* tetragonal Cu1 Ga1 In1 K1 Te4 [I-4, no. 82]: PBEsol energy of formation -0.31 eV per atom
* rhombohedral Al1 Li1 O2 [R-3m, no. 166]: PBEsol volume 9.8 Å³ per atom [experiment: Al1 Li1 O2 (P41212): volume 10.52 Å³/atom (diffraction)]
* trigonal Hf1 N4 V1 Zr2 [P3m1, no. 156]: HSE06 energy of formation -1.48 eV per atom
* orthorhombic Ca2 Pd1 Zn2 [Immm, no. 71]: r2SCAN lowest optical phonon at the zone centre (negative if imaginary) 77.25 cm⁻¹, electron-phonon coupling constant λ 0.413, electrons' mean free path at 300 K 7.867 nm
* tetragonal As2 In3 Sb1 [I-4m2, no. 119]: LDA volume 29.3 Å³ per atom
* AsSBr [P-1], at 6 GPa: rVV10 volume 22.2 Å³ per atom
* monoclinic Au1 Bi1 K1 Rb1 [P21/m, no. 11]: LDA energy of formation -0.43 eV per atom
* rhombohedral Ge1 S6 Sn2 [R-3, no. 148]: r2SCAN+rVV10 (remark: doubtful) hole mass (harmonic mean over directions) 1.469 m_e
* trigonal ordered Cd0.25Mg0.75Se0.25Te0.75 [P3m1, no. 156]: PET-MAD-S 1.6 (machine-learned potential) shear modulus (Hill average) 11.02 GPa, Young's modulus (Hill average) 30.18 GPa, elastic constant C11 54.09 GPa, elastic constant C12 31.78 GPa, elastic constant C13 27.46 GPa, elastic constant C33 63.93 GPa
* orthorhombic Nb11 Os1 [Immm, no. 71], P = 12 GPa: PBEsol volume 16.2 Å³ per atom
* cubic K1 O3 Ta1 [Pm-3m, no. 221], [110], [001] shear strain component = +2.4%: r2SCAN0 computed smallest direct gap 5.152 eV [experiment: unstrained K1 O3 Ta1 (Pm-3m): smallest direct gap 4.35 eV (single crystal, spectroscopic ellipsometry)]
* LiAlSe2 [P-3m1]: PBEsol energy of formation -1.05 eV per atom
* rhombohedral ordered Hg0.2Zn0.8Se0.4Te0.6 [R3m, no. 160]: HSE06 energy of formation -0.60 eV per atom
* tetragonal ordered Sr2.5Ca0.5SnO [I4/mmm, no. 139]: HSE06 volume 26.5 Å³ per atom
* KAg2SbSe4 [I-42m], +0.5% biaxial strain in the (100) plane: r2SCAN (remark: without LO-TO splitting) top optical phonon 247 cm⁻¹
* rock-salt SrO [Fm-3m], at 4 GPa: AM05 volume 16.3 Å³ per atom [experiment: SrO (Fm-3m) at ambient pressure: volume 17.19 Å³/atom (298 K, diffraction)]
* rhombohedral In1 P1 S1 Zn1 [R3m, no. 160]: LDA energy of formation -0.50 eV per atom
* monoclinic ordered Pt5In0.5Ga0.5 [C2/m, no. 12]: PBEsol density of states within about 0.4 eV of the Fermi level 0.826 states/eV per atom, shear modulus (Hill average) 66.36 GPa, Young's modulus (Hill average) 183.0 GPa, highest zone-centre vibration of the computed cell 202.8 cm⁻¹, energy of mixing from Pt5In and Pt5Ga in the Cmmm structure 7.267 meV/atom, Poisson's ratio (Hill average) 0.379
* tetragonal Cu1 Mg2 Zr1 [P4/mmm, no. 123]: PBEsol lowest optical phonon at the zone centre (negative if imaginary) 111.3 cm⁻¹, resistivity from phonons at 300 K (in the basal plane) 19.77 μΩ cm, resistivity from phonons at 300 K (along c) 42.21 μΩ cm, electron-phonon coupling constant λ 0.670, electrons' mean free path at 300 K 5.031 nm
* orthorhombic ordered BaS0.25Se0.75 [Pmmm, no. 47]: WC (remark: doubtful) mean electron mass 0.38 electron masses
* monoclinic F6 H3 K1 Na2 [C2/m, no. 12]: r2SCAN highest zone-centre vibration of the computed cell 1444 cm⁻¹, energy of mixing from KHF2 and NaHF2 in the R-3m structure 6.008 meV/atom
* orthorhombic Bi1 Cs1 Li4 Rb1 Sb1 [Pmm2, no. 25], P = 4 GPa: MN15 computed smallest direct gap 2.246 eV
* monoclinic ordered SrS0.8Se0.2 [C2/m, no. 12]: sX-LDA computed band gap 2.74 eV
* BaAuInGe2 [I4mm]: HSEsol+SOC computed band gap 0.00 eV
* orthorhombic Pt2 W1 [Immm, no. 71], (001) plane strained biaxially by +1%: OFR2 volume 15.2 Å³ per atom
* tetragonal ordered Mg0.5Zn0.5Se [P-4m2, no. 115], (001) plane strained biaxially by +0.75%: PET-OMat-S (machine-learned potential) volume 25.4 Å³ per atom
* monoclinic wolframite ScNbO4, uniaxial [001] strain of +2%, laterally clamped: PBEsol lowest optical phonon at the zone centre (negative if imaginary) 130.1 cm⁻¹, mean electronic relative permittivity 5.490, long-wavelength refractive index (mean over directions) 2.343
* HfZrCo2Zn [Imm2], +2.25% uniaxial strain along [010], other dimensions held: LDA density of states within about 0.2 eV of the Fermi level 0.899 states/eV per atom
* monoclinic S4 Se2 Te1 Zn7 [Cm, no. 8]: HSE06 mean distance from the Zn site to its 4 nearest neighbours 2.430 Å
* Sc2ZnHfO6 [R3]: PBEsol hole mass (harmonic mean over directions) 2.038 m_e, shear modulus (Hill average) 65.24 GPa, Young's modulus (Hill average) 174.1 GPa, elastic constant C11 300.6 GPa, elastic constant C12 160.3 GPa
* rhombohedral Be1 Cd4 Se5 [R3m, no. 160]: r2SCAN+D4 energy of formation -0.71 eV per atom
* HfZrSn [I4mm]: PET-OMat-S (machine-learned potential) volume 22.3 Å³ per atom